Computed values

## hexagonal Fe3Sn (space group P63/mmc)
PBEsol results
mass density: 9.012 g cm⁻³
average nearest-neighbour interatomic distance: 2.497 Å
a: 5.351 Å
unit-cell edge length c: 4.253 Å
average of the 12 shortest interatomic distances from the Sn site: 2.696 Å
experimental value: a = 5.462, c = 4.354 Å (powder X-ray diffraction)

## InAl3P4 (space group I4/mmm)
PBEsol results
mass density: 3.865 g cm⁻³
average nearest-neighbour interatomic distance: 2.530 Å
a: 5.157 Å
unit-cell edge length c: 10.33 Å
average of the 6 shortest interatomic distances from the P site: 2.581 Å

## monoclinic Ir2Co8NiRh (space group C2)
PBEsol results
mass density: 12.36 g cm⁻³
average nearest-neighbour interatomic distance: 2.480 Å
a: 8.360 Å
b-axis lattice constant: 7.577 Å
unit-cell edge length c: 4.383 Å
conventional unit cell angle β: 100.1 degrees

## Ca4Au4AsPBi2 (space group P3m1)
r2SCAN results
mass density: 8.410 g cm⁻³
average nearest-neighbour interatomic distance: 2.838 Å
a: 4.571 Å
unit-cell edge length c: 16.07 Å
mean first-shell distance ⟨R⟩ for the Ca site: 3.349 Å

## tetragonal Ca2Rh (space group I4/mmm)
r2SCAN results
mass density: 3.758 g cm⁻³
average nearest-neighbour interatomic distance: 2.949 Å
a: 3.459 Å
unit-cell edge length c: 13.52 Å
shortest Rh nearest-neighbor distance: 2.949 Å

## tetragonal Pd2Cu3 (space group I4/mmm)
r2SCAN results
mass density: 10.37 g cm⁻³
average nearest-neighbour interatomic distance: 2.538 Å
a: 2.986 Å
unit-cell edge length c: 14.49 Å
average of the 14 shortest interatomic distances from the Pd site: 2.742 Å

## hexagonal LaAuSn (space group P63mc)
PBEsol results
mass density: 9.966 g cm⁻³
average nearest-neighbour interatomic distance: 2.921 Å
a: 4.752 Å
unit-cell edge length c: 7.746 Å
average of the 3 shortest interatomic distances from the Sn site: 2.820 Å
experimental value: a = 4.738, c = 7.863 Å (LiGaGe-type hexagonal, single crystal, 296 K, single-crystal XRD)

## cubic Ta3Ag (space group Pm-3n)
r2SCAN results
mass density: 15.25 g cm⁻³
average nearest-neighbour interatomic distance: 2.684 Å
a: 5.214 Å
average of the 12 shortest interatomic distances from the Ag site: 2.915 Å

## orthorhombic Fr3RbAg4 (space group Pmmm)
r2SCAN results
mass density: 5.619 g cm⁻³
average nearest-neighbour interatomic distance: 3.798 Å
a: 4.429 Å
b-axis lattice constant: 6.296 Å
unit-cell edge length c: 12.57 Å
mean first-shell distance ⟨R⟩ for the Ag site: 4.009 Å

## tetragonal La2TiN2Se2 (space group I4/mmm)
HSE06 results
mass density: 6.524 g cm⁻³
average nearest-neighbour interatomic distance: 2.414 Å
a: 4.105 Å
unit-cell edge length c: 15.45 Å
average of the 4 shortest interatomic distances from the Ti site: 2.053 Å

## RbMgCrI6 (space group P312)
HSE06 results
mass density: 3.944 g cm⁻³
average nearest-neighbour interatomic distance: 2.877 Å
a: 7.339 Å
unit-cell edge length c: 8.334 Å
average of the 2 shortest interatomic distances from the I site: 2.828 Å

## trigonal Mg2Al2Te5 (space group P-3m1)
r2SCAN+D3(BJ) results
mass density: 4.604 g cm⁻³
average nearest-neighbour interatomic distance: 2.684 Å
a: 4.204 Å
unit-cell edge length c: 17.45 Å
average of the 6 shortest interatomic distances from the Mg site: 2.919 Å

## NiAs-type TiS
r2SCAN results
mass density: 4.475 g cm⁻³
average nearest-neighbour interatomic distance: 2.476 Å
a: 3.268 Å
unit-cell edge length c: 6.415 Å
average of the 6 shortest interatomic distances from the S site: 2.476 Å
experimental value: density 4.57 g/cm³ (x-ray), a = 3.299, c = 6.38 Å (NiAs type, 298 K)

## Hf3TaNi4 (space group P4/mmm)
PBEsol results
mass density: 13.04 g cm⁻³
average nearest-neighbour interatomic distance: 2.663 Å
a: 3.113 Å
mean first-shell distance ⟨R⟩ for the Ni site: 2.806 Å

## orthorhombic Sc7V2Te2 (space group Imm2)
PBEsol results
mass density: 4.629 g cm⁻³
average nearest-neighbour interatomic distance: 2.784 Å
a: 3.720 Å
b-axis lattice constant: 14.64 Å
unit-cell edge length c: 8.849 Å
average of the 7 shortest interatomic distances from the V site: 2.776 Å

## tetragonal WAl2OF5 (space group I4mm)
r2SCAN results
mass density: 3.691 g cm⁻³
average nearest-neighbour interatomic distance: 2.063 Å
a: 5.784 Å
unit-cell edge length c: 9.382 Å
average of the 12 shortest interatomic distances from the Al site: 3.054 Å

## orthorhombic Y2TiHf3Ir6 (space group Immm)
r2SCAN results
mass density: 14.96 g cm⁻³
average nearest-neighbour interatomic distance: 2.759 Å
a: 4.467 Å
b-axis lattice constant: 7.138 Å
unit-cell edge length c: 13.33 Å
average of the 8 shortest interatomic distances from the Ti site: 2.704 Å

## monoclinic LaMnRuP2 (space group C2)
r2SCAN results
mass density: 7.026 g cm⁻³
average nearest-neighbour interatomic distance: 2.412 Å
a: 5.645 Å
b-axis lattice constant: 16.95 Å
unit-cell edge length c: 5.992 Å
conventional unit cell angle β: 118.0 degrees

## trigonal PbMg2Se2Te (space group P3m1)
r2SCAN results
mass density: 5.948 g cm⁻³
a: 4.109 Å
average of the 6 shortest interatomic distances from the Mg site: 2.840 Å

## triclinic C14H10N4Te4 (space group P-1), external pressure of 1 GPa
rVV10 results
mass density: 3.158 g cm⁻³
average nearest-neighbour interatomic distance: 1.259 Å
mean first-shell distance ⟨R⟩ for the Te site: 2.144 Å

## cubic Cr6IrRh (space group Pm-3), (001) plane strained biaxially by -1%
r2SCAN results
mass density: 10.51 g cm⁻³
average nearest-neighbour interatomic distance: 2.336 Å
shortest Ir–X distance (X in the first shell): 2.552 Å
maximum first-shell bond length around iridium: 2.578 Å
perpendicular strain ε⊥ along the (001) normal: 0.840 %

## Ti2O (space group P42/mnm)
r2SCAN results
mass density: 5.059 g cm⁻³
average nearest-neighbour interatomic distance: 2.024 Å
a: 4.955 Å
unit-cell edge length c: 2.987 Å
average of the 3 shortest interatomic distances from the Ti site: 2.076 Å
experimental value: Ti2O (hexagonal, P-3m1): density 5 g/cm³ (X-ray density)

## rhombohedral CaSbO3 (space group R-3)
r2SCAN results
mass density: 5.106 g cm⁻³
average nearest-neighbour interatomic distance: 2.094 Å
a: 5.820 Å
unit-cell edge length c: 13.96 Å
average of the 6 shortest interatomic distances from the Sb site: 2.136 Å

## Au9InSn2 (space group P4/mmm)
PBEsol results
mass density: 15.96 g cm⁻³
average nearest-neighbour interatomic distance: 2.947 Å
a: 4.182 Å
unit-cell edge length c: 12.63 Å
average of the 12 shortest interatomic distances from the Au site: 2.964 Å